According to DFT-PBEsol, SnSeS (P4/mbm) has an average volume per atom of 23.3 Å^3/atom. According to r2SCAN+D3(BJ), TaFeTe2 (P3m1) (spins 120° spiral) (remark: doubtful) has an average volume per atom of 24.2 Å^3/atom. According to DFT-PBEsol, CoNi2Ga (P4/mmm) has a theoretical density of 9.271 g/cc, a mean NN distance of 2.484 Å, a unit-cell parameter a of 3.513 Å, a unit-cell edge length c of 3.570 Å and an average distance from the Ga site to its 12 nearest neighbors of 2.498 Å. According to HISS, Y4AsSb2Se (Cmmm) has an average DOS within approximately ±0.4 eV of the Fermi level of 0.224 states/eV per atom. According to OFR2, Hf4WN4 (I4/m) ((100) plane strained biaxially by +3.6%, remaining dimensions unchanged) has an average DOS within approximately ±0.2 eV of the Fermi level of 0.201 states/eV per atom. According to DFT-PBEsol, FeCoPtNi (Pmmm) has a unit-cell parameter a of 3.583 Å, a lattice parameter b of 3.608 Å, a unit-cell edge length c of 3.685 Å, a theoretical density of 12.85 g/cc, a mean NN distance of 2.543 Å and a shortest Fe–X distance (X in the first shell) of 2.543 Å. According to PET-OMat-S (machine-learned potential), AgNaIn2Te4 (I-42m) has a ΔE_f of -0.43 eV/atom. According to MACE-MPA-0 (machine-learned potential), Pd2Au3In3 (P-62m) has a minimum optical phonon frequency ω_min at the Γ point (imaginary modes negative) of 28.18 cm^-1. According to HSE06+D3(BJ), C2H7N3O2 (P-1) (remark: without LO-TO splitting) has a highest phonon wavenumber at q = 0 (without LO–TO splitting) of 3331 cm^-1. At the DFT-PBEsol level, PbCdSnTe3 (P3m1) shows a ΔE_f of -0.30 eV/atom. At the MACE-MPA-0 (machine-learned potential) level, cubic Laves phase ZrCo2 (+0.5% isotropic strain within the (001) plane) shows an average volume per atom of 13.9 Å^3/atom. In experiments on unstrained ZrCo2 (Fd-3m), the volume is 13.89 Å³/atom (diffraction). According to DFT (LDA), SrMn2F6 (P-31m) has a magnetic moment of 1.11 μ_B/atom. At the MACE-MPA-0 (machine-learned potential) level, CaNb2O6 (C2/m) shows a Voigt–Reuss–Hill shear modulus of 45.81 GPa, a Young's modulus (Voigt–Reuss–Hill average) of 117.6 GPa, an isotropic Poisson ratio (VRH) of 0.283, a polycrystalline longitudinal sound velocity of 6.057 km s⁻¹, a polycrystalline shear wave velocity of 3.331 km s⁻¹ and a θ_D from elastic constants of 454.5 K. According to DFT-PBEsol, V3WCo4Ge4 (Pm) has an average DOS within approximately ±0.4 eV of the Fermi level of 0.885 states/eV per atom. According to WC, MgAlGaHfO6 (R3) has a calculated band gap of 4.60 eV. According to DFT-HSE06, Na2TiF6 (P-31m) (on the lattice of Na2ZrF6) has a calculated band gap of 7.04 eV.